Computed values

When MgAg2SnTe4 (space group I-42m, #121) is calculated with PET-OMAD-S (machine-learned potential), the formation energy is -0.25 eV per atom.

Measurements on LuVO4 (I41/amd) find an optical gap of 3.76 eV (at an unstated temperature, by optical absorption, on a single crystal). When scheelite-type LuVO4 (biaxial ε∥ = -0.5%, (110) plane) is calculated with r2SCAN+D3(BJ)-ATM, the computed band gap is 2.91 eV.

We ran WC on Sr2Hg2PAs (space group P-6m2) and found that its density of states within about 0.2 eV of the Fermi level is 0.452 states/eV per atom.

We ran EAM (force field) on MgZr2Ti (space group P4/mmm) and found that its bulk modulus is 102 GPa.

When PF3 (space group Ama2, #40) is calculated with HSE06+D3(BJ), the lowest optical phonon at the zone centre (negative if imaginary) is 28.92 cm⁻¹.

When 2H-YCuO2 (space group P63/mmc) (+0.5% biaxial strain in the (0001) plane) is calculated with PBEsol (remark: without LO-TO splitting), the highest zone-center phonon is 729 cm⁻¹.

When CsClF6 (space group R-3m, #166) is calculated with PBEsol (remark: doubtful), the electron effective mass is 2.51 electron masses.

We ran PBEsol on NbMoN (space group P31m, #157) and found that its volume is 12.6 Å³ per atom.

When MgCdHgSe3 (space group Cm, #8) is calculated with PBEsol+D3(BJ), the hole mass (harmonic mean over directions) is 0.171 m_e.

When AlB3Sb3As (space group Pm, #6) is calculated with PBEsol, the density of states within about 0.2 eV of the Fermi level is 0.107 states/eV per atom.

When AlIn3Si2S2 (space group C2, #5) is calculated with r²SCAN, the volume is 25.7 Å³ per atom.

We ran rVV10 on Hf2TiSe4Te2 (space group P3m1, #156) (applied [11-20]–[0001] shear of +4.5%) (remark: without LO-TO splitting) and found that its highest zone-center phonon is 265 cm⁻¹.

When AcScSeO6 (space group P312, #149) (constrained to the AcScTeO6 lattice) is calculated with HSE06, the computed smallest direct gap is 3.725 eV.

When Na4AuBr2Cl (space group P2/m) is calculated with HSE06, the computed band gap is 2.94 eV.

In experiments on BaSe (Fm-3m), the density is 5.02 g/cm³ (B1) and a = 6.59 Å (powder, X-ray diffraction). We ran PBEsol on rocksalt BaSe and found that its density is 5.113 g/cm³, its mean distance to the nearest neighbour is 3.275 Å, its lattice constant a is 6.550 Å and its mean distance from the Ba site to its 6 nearest neighbours is 3.275 Å.

When LaEuPo2 (space group P4/mmm, #123) is calculated with PBEsol+SOC, the magnetic moment is 1.74 μB per atom.